DFT results

We ran DFT-r2SCAN on Mg4Ag3Al (space group Im-3m) and found that its net magnetic moment is 0.00 μB/atom. We ran DFT-r2SCAN on the MgZrGa2(311) surface (space group P4/mmm, No. 123) and found that its surface energy is 1.32 J/m2. We ran DFT-r2SCAN on MnGaB (space group Cmmm, No. 65) and found that its bulk modulus is 124 GPa. We ran DFT-r2SCAN on the AgPd3S4(121) surface (space group P42/m, No. 84) and found that its work function is 5.59 eV. We ran r2SCAN+rVV10 on CrAu4 (space group I4/m) and found that its largest atomic moment is 3.74 μB, its magnetisation is 0.00 T, its size of the spin polarisation at Fermi level is 0.00 % and its lead of parallel spins over the best other order is -99 meV per magnetic atom. When it is measured, the ordered moment is 3.2 μB (Au4X structure, for Cr, literature magnetic measurement). When the barium zinc oxide(01-12) surface (space group P3121, No. 152) is calculated with DFT-r2SCAN, the ionization energy is 4.48 eV. We ran DFT-HSE06 on Bi8Ge7MoTe20 (space group Cm, No. 8) and found that its theoretical band gap is 0.00 eV. We ran DFT-r2SCAN on the Nb5Sb4(110) surface (space group I4/m, No. 87) and found that its work function is 4.18 eV. We ran optB86b-vdW on Y4PtSe3 (space group Cmcm, No. 63) and found that its volume is 23.3 Å³/atom. We ran DFT-r2SCAN on the AlB2-type zirconium boride(10-11) surface (remark: on (10−11), next to B and Zr) and found that its barrier to splitting adsorbed H2 in r2SCAN is 0.33 eV, its barrier to splitting gaseous H2 in r2SCAN is 0.014 eV, its energy of H2's fragments side by side in r2SCAN is -0.88 eV and its transition-state energy for splitting H2 in r2SCAN is 0.01 eV. We ran r2SCAN+rVV10 on the ZrTiPd(010) surface (space group Amm2, No. 38) and found that its work function is 3.95 eV. We ran the study of adsorption in BEEF-vdW (on RPBE's structures) on the Ta2NbC3(01-12) surface (space group P-3m1, No. 164) (slab: large) and found that its spread of the adsorption energy of CO over BEEF-vdW's ensemble is 0.14 eV. We ran r2SCAN+rVV10 on the LaVGe3(21-30) surface (space group P63/mmc, No. 194) and found that its surface energy is 1.52 J/m2. We ran DFT-r2SCAN on FeNi12Ge3 (space group P4/mmm, No. 123) and found that its formation energy is -0.21 eV/atom. When Zn16Si6BPO40 (space group Cm, No. 8) (NSP calculation) is calculated with DFT-r2SCAN, the volume is 13.3 Å³/atom. When Ag18CoN6Se5O18 (space group P3) is calculated with DFT-r2SCAN, the density is 6.56 g/cm³, the energy above competing phases is 369 meV/atom and the cohesive energy is 3.18 eV/atom.